[PET-OMat-S (machine-learned potential)] LaYO₃ (P-3m1, No. 164), -3% (0001) biaxial strain: volume = 15 Å³/atom
[rev-vdW-DF2] InAlNBr (R3m, No. 160): volume = 21 Å³/atom
[DFT (r2SCAN)] TaSnS2 (P63/mmc): volume = 21 Å³/atom; vs expt.: volume 20.49 Å³/atom (diffraction)
[DFT (PBE)] Mg₃Cd₃Zn₂O₈ (Pmm2, No. 25), +3% (001) biaxial strain: volume = 12 Å³/atom